Simulation summary

Within MACE-MPA-0 (machine-learned potential), Mn6AuInC2 (P4/mmm) is found to have a K_0 of 134 GPa.
WMo3Te8 (P-6m2) ((0001) biaxial strain, ε = -2.4%) was studied in rev-vdW-DF2, where its out-of-plane strain ε_⊥ for the (0001) orientation equals 1.275 %.
Within GFN1-xTB (tight binding), SiSn (Fmmm) ((010) biaxial strain, ε = -1.2%) (remark: doubtful: it relaxed to a cell whose proportions differ from the given one's by over 8%) is found to have a wavenumber of the lowest-lying optical phonon at the Brillouin zone centre (negative if imaginary) of -43.52 1/cm.
SnO2 (P3221) was studied in DFT-PBEsol (remark: without LO-TO splitting), where its highest phonon wavenumber at q = 0 (without LO–TO splitting) equals 752 1/cm. As measured, SnO2 (rutile (cassiterite), P42/mnm) has a highest zone-centre phonon of 773 cm⁻¹ (Raman).
Ba2TiSnO6 (Pmm2) (uniaxial [001] strain of +1%) was studied in DFT-PBE, where its average volume per atom equals 14.1 Å³ per atom.
ZrTiO4 (P-4m2) was studied in DFT (LDA) (remark: doubtful), where its conduction-band effective mass equals 0.92 m_e.
Within DFT-r2SCAN, HfTi3Si2Ge2 (Pm) ((001) biaxial strain, ε = -1.5%) is found to have a density of states within about 0.2 eV of the Fermi energy of 0.295 states/eV per atom, an energy relative to the unstrained structure of 6.376 meV atom⁻¹ and an average in-plane stress (σ_xx + σ_yy)/2 (tensile > 0) of -4.182 GPa.
Within DFT (LDA), MnPtPdNi (Pmmm) (+1.8% shear, axes [001] and [100]) is found to have a magnetic moment of 1.05 Bohr magnetons per atom.
MnTe (P63/mmc) ((0001) biaxial strain, ε = +2.4%) was studied in DFT-PBEsol (remark: doubtful), where its density of states within about 0.2 eV of the Fermi energy equals 0.405 states/eV per atom.
Within SevenNet-l3i5 (machine-learned potential), Zr3HfO8 (P-43m) is found to have a c11 of -386.3 GPa, a c12 of 494.8 GPa and a c44 of 28.92 GPa.
BaAl2HfO6 (R32) (under an applied pressure of 3 GPa) was studied in MACE-MPA-0 (machine-learned potential), where its average volume per atom equals 11.0 Å³ per atom.
Within PET-OMat-S (machine-learned potential), TiCo4Ni3Si4 (Pm) is found to have a wavenumber of the lowest-lying optical phonon at the Brillouin zone centre (negative if imaginary) of 84.96 1/cm.
Within PET-MAD-S 1.6 (machine-learned potential), Ga4N2PAs (I-42m) ((110) biaxial strain, ε = +2%) is found to have an energy relative to the unstrained structure of 9.074 meV atom⁻¹ and an average in-plane stress (σ_xx + σ_yy)/2 (tensile > 0) of 4.355 GPa.
Ge3Si3N8 (P-6) (-1% biaxial strain in the (0001) plane) was studied in DFT-PBEsol, where its average volume per atom equals 11.2 Å³ per atom.
Within GFN1-xTB (tight binding), B4NPAs2 (P-42m) is found to have a K_0 of 186 GPa.
Within DFT-PBEsol, MgPdZn2 (Fm-3m) is found to have a ρ_calc of 7.374 g/cm^3, a nearest-neighbor distance averaged over all atoms of 2.674 angstrom, an a-axis length of 6.176 angstrom and a mean Pd-site bond distance (CN = 8) of 2.674 angstrom.
Within DFT-HSE06, Cd2SeTe (P3m1) (uniaxial [1-100] strain of -3%) is found to have a theoretical bandgap of 0.68 eV.
Within DFT (LDA), Ge2InSbTe5 (P3m1) (+1% uniaxial strain along [11-20], other dimensions held) is found to have a theoretical bandgap of 0.00 eV.
Mg2SiO4 (P-3m1) (initial space group C2/m) was studied in DFT-r2SCAN, where its ρ_calc equals 3.124 g/cm^3, its nearest-neighbor distance averaged over all atoms equals 1.768 angstrom, its a-axis length equals 6.055 angstrom, its cell parameter along the c axis equals 4.710 angstrom and its closest interatomic contact involving magnesium equals 1.995 angstrom. When Mg2SiO4 (olivine, Pnma) is measured, the density is 3.224 g/cm³.
Within vdW-DF-cx, Pb4Sb2S5Te2 (R-3m) is found to have a theoretical minimum vertical band gap of 0.238 eV.
BaSrIn4As4 (P-3m1) was studied in PET-OMat-S (machine-learned potential) (remark: without LO-TO splitting), where its highest phonon wavenumber at q = 0 (without LO–TO splitting) equals 192 1/cm.
Within DFT-PBEsol, Co3NiAl4 (R3) is found to have an average volume per atom of 11.9 Å³ per atom.
Within LAK, SnBr4 (P21/c) (remark: doubtful) is found to have a hole effective mass (harmonic mean over directions) of 1.376 m_e.
Within HSE06@PBE, Zr3Ge3N8 (P-6) is found to have a theoretical bandgap of 2.75 eV.